Formula; Space group; Case; Theory; Remark; Result; measured
In3PAs2; P3m1; -; PBEsol; -; volume 27.3 Å³/atom; -
RbNaLi2O2; Pmn21; uniaxial ε_[001] = +2.4%, ε⊥ = 0; PBE+D4; -; electron effective mass 0.46 m_e; -
LaNi2Zn; P63/mmc; biaxial ε∥ = +2.4%, (0001) plane; PBEsol; -; volume 16.1 Å³/atom; -
GeSn3S5Se3; Pm; +1.6% biaxial strain in the (001) plane; PBE+D3(BJ); -; "lattice constant a 6.457 Å; lattice constant b 3.736 Å; lattice constant c 11.48 Å; density 4.953 g/cm³; mean distance to the nearest neighbour 2.577 Å; shortest distance from S to its first shell of neighbours 2.458 Å"; -
Pb3ZrTi2O9; Cmmm; at a pressure of 4 GPa; r2SCAN+rVV10; -; electron effective mass 0.73 m_e; -
CdBe3S3Se; P3m1; -; PET-MAD-S 1.6+D3(BJ) (machine-learned potential); -; "shear modulus (Hill average) 41.69 GPa; Young's modulus (Hill average) 106.4 GPa; elastic constant C11 131.8 GPa; elastic constant C12 48.74 GPa; elastic constant C13 41.36 GPa; elastic constant C33 194.9 GPa"; -
RuNbO4; Cmmm; at a pressure of 5 GPa; PET-OMat-S (machine-learned potential); -; volume 11.3 Å³/atom; -
BAl2As2Sb; Cm; -; PBEsol; -; volume 21.8 Å³/atom; -
Zn2Ge2Se3Te3; Cm; constrained to the Zn2Si2Se3Te3 lattice; PBE+D3(BJ); -; "mean distance to the nearest neighbour 2.513 Å; mean distance from the Ge site to its 5 nearest neighbours 2.660 Å"; -
HfZr5N6; C2/m; +0.5% uniaxial strain along [001]; PBE; -; "density of states within about 0.4 eV of the Fermi level 0.323 states/eV per atom; energy relative to the unstrained cell 0.304 meV/atom; uniaxial stress, positive in tension 1.888 GPa"; -
MgZnO2; R3m; -; PBEsol; -; energy relative to the P-4m2 order 2.163 meV/atom; -
PbCl2; -; two-dimensional crystal, +0.5% uniaxial strain along the shortest lattice vector; GLLB-SC; -; theoretical band gap 5.38 eV; -
hexagonal CsMgCl3; P63/mmc; (0001)-plane biaxial strain: -4.5%, cell clamped out of plane; optB88-vdW; -; "energy relative to the unstrained cell 24.10 meV/atom; mean in-plane stress, positive in tension -3.249 GPa"; -
TiSnO4; Pnc2; [010] axis strained uniaxially by -2.4%; PBE; -; electron effective mass 1.09 m_e; -
BaSrMg4Sb4; P-3m1; -; revPBE; doubtful: it includes the strain energy of another functional's geometry; formation energy -0.77 eV/atom; -
BaSc2HfO6; R32; -; PBEsol; -; theoretical smallest direct gap 2.807 eV; -
Pt3NiCu8; Pmmm; [100] axis strained uniaxially by -0.75%; PBEsol; -; "density of states within about 0.4 eV of the Fermi level 0.606 states/eV per atom; energy relative to the unstrained cell 0.224 meV/atom; uniaxial stress, positive in tension -0.717 GPa"; -
In2SeS; P-1; -; PBE+D3(BJ); -; "hole mass (harmonic mean over directions) 0.317 m_e; energy relative to the P21/m order -0.615 meV/atom"; -
InGaSe2; P3m1; [11-20] axis strained uniaxially by +3%; r2SCAN+rVV10; -; electron effective mass 0.10 m_e; -
InNbO4; P-4m2; -; PBE; -; hole mass (harmonic mean over directions) 1.581 m_e; -
Hf2Zr2CN3; R-3m; -; PET-MAD-S 1.6 (machine-learned potential); -; "shear modulus (Hill average) 146.1 GPa; Young's modulus (Hill average) 357.2 GPa; elastic constant C11 400.7 GPa; elastic constant C12 107.0 GPa; elastic constant C13 136.9 GPa; elastic constant C33 366.5 GPa"; -
InAlP2; F-43m; -; GFN1-xTB (tight binding); -; volume 23.8 Å³/atom; -
RbTl2Bi; Fm-3m; constrained to the KTl2Bi lattice; WC+SOC; -; "density of states within about 0.2 eV of the Fermi level 0.182 states/eV per atom; mean Fermi velocity 4.367 10⁵ m/s"; -
Hf2Si3C3Sn2; R3m; -; PET-OMat-S (machine-learned potential); -; volume 16.5 Å³/atom; -
Ta3NbO10; Pm; -; PBEsol; -; theoretical smallest direct gap 2.510 eV; -
NiBr2; R-3m; -; r2SCAN+rVV10; -; largest spin moment on one atom 1.506 μB; ordered moment = 2 μB (for Ni)
WSeTe; P63mc; +1.5% biaxial strain in the (0001) plane, other dimensions held; rev-vdW-DF2; -; theoretical band gap 0.64 eV; -
In4NPAs2; P-42m; at a pressure of 2 GPa; r²SCAN; doubtful; density of states within about 0.2 eV of the Fermi level 0.035 states/eV per atom; -
α-Si3N4; -; biaxial ε∥ = +0.8%, (10-10) plane; PBE; -; "energy relative to the unstrained cell 1.843 meV/atom; mean in-plane stress, positive in tension 3.553 GPa"; -
B2 TaMo; -; -; PBEsol; -; energy relative to the Cmmm order -90.03 meV/atom; -
NaAg3Li4S4; P-43m; -; PBEsol; -; bulk modulus 54 GPa; -
HfSi2O6; C222; -; RPBE; -; theoretical smallest direct gap 5.399 eV; -